Simulation summary

| compound | symmetry | system | functional | remark | result | observed |
|---|---|---|---|---|---|---|
| WMo2IrO8 | P2/m | - | PET-MAD-S 1.6 (machine-learned potential) | - | Hill shear modulus 105.7 GPa; Young's modulus (Voigt–Reuss–Hill average) 277.7 GPa; Poisson's ratio (Voigt–Reuss–Hill average) 0.314; longitudinal sound speed in the polycrystalline material 6.670 km/s; transverse elastic wave velocity in the polycrystal 3.471 km/s; Debye temperature from elastic constants 520.2 K | - |
| Hf2TlC MAX phase | - | - | DFT (LDA) | - | computed energy gap 0.00 eV | - |
| Co4ZnSi3 | R3 | - | SevenNet-l3i5 (machine-learned potential) | - | elastic modulus C44 74.89 GPa; Poisson's ratio (Voigt–Reuss–Hill average) 0.326; longitudinal sound speed in the polycrystalline material 6.557 km/s; transverse elastic wave velocity in the polycrystal 3.332 km/s; Debye temperature from elastic constants 496.2 K | - |
| CuInSn2O6 | R3 | [11-20] axis strained uniaxially by +1% | vdW-DF-cx | - | atomic volume 12.7 Å³ per atom | - |
| W3ZrS8 | P-6m2 | in the unit cell of W3VS8 | rev-vdW-DF2 | - | computed energy gap 0.00 eV | - |
| Ti2P2O9 | P2_1/c | [010] axis strained uniaxially by +1.6% | DFT-HSE06 | doubtful | electron effective mass 5.57 mₑ | - |
| Mn3B4 | Immm | -1% isotropic strain within the (010) plane | DFT-PBEsol | - | net magnetization 0.62 μ_B/atom | - |
| alpha-nickel(II) molybdate | - | +1.6% isotropic strain within the (001) plane | DFT-r2SCAN | - | maximum atom-resolved spin moment 1.669 μB; strain energy 3.859 meV/atom; average in-plane stress (tensile positive) 3.106 GPa | unstrained NiMoO4 (C2/m): ordered moment 1.45 μB (for Ni, 1.5 K, neutron powder diffraction) |
| C2H9N4Te4P | Cc | - | DFT (LDA) | - | electron effective mass 0.99 mₑ | - |
| V7Mo2 | C2/m | +2.25% isotropic strain within the (100) plane | DFT-r2SCAN | - | a 9.356 Å; unit cell dimension b 3.097 Å; cell parameter along the c axis 9.276 Å; D_calc 7.168 g/cm3; mean NN distance 2.608 Å; shortest Mo nearest-neighbour distance 2.595 Å | - |
| Mg4Zr4CuPd7 | Cm | - | SevenNet-0 (machine-learned potential) | - | B_0 116 GPa | - |
| SrYFe2O5 | P4/mmm | - | DFT-PBEsol | - | B_0 133 GPa | - |
| Co5TlF12 | Cmmm | - | PBE+U | - | a 6.853 Å; unit cell dimension b 6.946 Å; cell parameter along the c axis 9.946 Å | - |
| Pb3Zn3SeTe5 | Cm | - | DFT-r2SCAN | - | computed energy gap 0.48 eV | - |
| CsGaTe2 | Ama2 | - | TPSS | - | directionally averaged hole effective mass (harmonic mean) 0.869 mₑ | - |
| Cs2LuScS4 | R-3m | - | DFT-r2SCAN | - | Debye temperature from elastic constants 279.3 K | - |
| C46H26Br6N8O12 | P-1 | at a pressure of 1.5 GPa | HSE06+D3(BJ) | - | atomic volume 10.5 Å³ per atom | - |
| LaTlS2 | Imma | - | DFT-HSE06 | doubtful: it includes the strain energy of another functional's geometry | formation enthalpy -1.55 eV atom⁻¹ | - |
| gold monosulfide (AuS) | C2/m | - | HSE06+D3(BJ) | doubtful: it includes the strain energy of another functional's geometry | formation enthalpy -0.06 eV atom⁻¹ | - |
| Zr4Ni | I4/mmm | - | DFT (LDA) | - | N(E) within ~0.2 eV of E_F 1.103 states/eV per atom | - |
| CaRu2BSi2 | P4/mmm | - | HSEsol | - | N(E) within ~0.2 eV of E_F 0.253 states/eV per atom | - |
| Zn6SnS3Se4 | Cm | - | MACE-MPA-0 (machine-learned potential) | - | atomic volume 28.1 Å³ per atom | - |
| NbCo2Cu | I4/mmm | in the unit cell of MoCo2Cu | DFT-PBEsol | - | mean NN distance 2.506 Å; Nb-site bond length averaged over the 12 nearest neighbours 2.536 Å | - |
| Co9Cu5 | Amm2 | +3.6% biaxial strain in (001), no Poisson relaxation | DFT-PBEsol | - | mean NN distance 2.488 Å; shortest Cu nearest-neighbour distance 2.491 Å; longest center-to-vertex distance in the Cu coordination polyhedron 2.584 Å | - |
| ordered PbMgS0.5Se1.5 | P4mm | +3% isotropic strain within the (110) plane | DFT-HSE06 | - | a 4.196 Å; cell parameter along the c axis 11.84 Å; D_calc 5.833 g/cm3; mean NN distance 2.675 Å; shortest Se nearest-neighbour distance 2.644 Å; longest center-to-vertex distance in the Se coordination polyhedron 3.686 Å | - |
| MnRu2Zn | Fm-3m | - | SCAN | not the ground state; doubtful | atomic volume 13.1 Å³ per atom | - |
| Mn2Co4AlGe | R-3m | - | PET-OMat-S (machine-learned potential) | - | lowest zone-center optical phonon frequency (negative if imaginary) 152.8 1/cm | - |
| MnCo3 | P4/mmm | - | MGGAC | - | net magnetization 2.12 μ_B/atom | Co0.75Mn0.25 (alloy, Fm-3m): saturation moment per atom 0.5 μB (magnetisation) |
| TiSn3SSe7 | P3m1 | at a pressure of 4 GPa | r²SCAN+D3(BJ) | - | atomic volume 22.6 Å³ per atom | - |
| ordered BaCd0.5Zn0.5OS | P3m1 | - | HSE06+BSE | - | BSE refractive index at 589 nm 2.452 | - |
| TaW2Re4 | I4mm | - | PET-MAD-S 1.6 (machine-learned potential) | - | B_0 241 GPa | - |
| La2FeScSe6 | Fm-3m | - | DFT-r2SCAN | - | computed energy gap 0.00 eV | - |